Task: estimate the DFT (r2SCAN) result for HfIn$_2$MgN$_4$ (P2/m).
Answer: calculated minimum direct energy gap 2.485 eV

Q: What does r2SCAN+rVV10 give for PdS$_6$Br$_2$ (P$\bar{1}$)?
A: The G$_{Hill}$ is 11.66 GPa, the Hill-averaged Young's modulus is 29.79 GPa and the Poisson's ratio from the Hill-averaged bulk and shear moduli is 0.278.

Task: estimate the DFT (r2SCAN) result for ZnCd3S4 (I-42m).
Answer: calculated minimum direct energy gap 1.725 eV

Task: estimate the PBEsol+SOC result for GdSH (P$\bar{6}$m2).
Answer: harmonic average of the effective mass of holes over crystal directions 0.152 m_e, maximum site-projected spin moment 6.761 μB and largest orbital moment magnitude on any atom 0.018 μB

Task: estimate the hybrid DFT (HSE06) result for strontium zirconate (SrZrO$_3$) (R$\bar{3}$c).
Answer: calculated minimum direct energy gap 5.414 eV

Task: estimate the r2SCAN+D3(BJ) result for C$_4$H$_9$N$_7$ (P2$_1$/m) (remark: doubtful: it includes the strain energy of another functional's geometry).
Answer: E$_f$ -0.04 eV/atom

Task: estimate the DFT (r2SCAN) result for Pb4SO3 (P-43m).
Answer: E$_f$ -0.83 eV/atom

Task: estimate the GW (G0W0@r2SCAN) result for PtNi$_3$Ti$_3$As$_4$ (Cm).
Answer: calculated band gap 0.88 eV

Q: What does DFT (PBEsol) give for MnPrSi (P4/nmm)?
A: The theoretical density is 6.887 g/cm³, the avg. NN distance r$_{NN}$ is 2.570 angstrom, the unit cell dimension a is 3.926 angstrom, the length of lattice vector c is 7.004 angstrom and the average Mn-site bond length (4 nearest neighbors) is 2.375 angstrom.
Experiment gives MnPrSi (P4/nmm) a = 4.124 Å.

Q: What does DFT-LDA give for Ge$_2$Ga$_2$Te$_5$ (P$\bar{3}$m1) (+1% biaxial strain in the (0001) plane)?
A: The density of states within about 0.2 eV of the Fermi energy is 0.347 states/eV per atom.

Q: What does SOGGA give for Au$_3$AgO$_4$ (P$\bar{1}$) (P-1 order with 57% unlike pairs)?
A: The density of states within about 0.4 eV of the Fermi energy is 0.374 states/eV per atom.

Task: estimate the SOGGA11 result for B$_2$NP (Pmn2$_1$).
Answer: lowest optical-branch frequency at the BZ center (negative for an imaginary mode) 209.6 cm^-1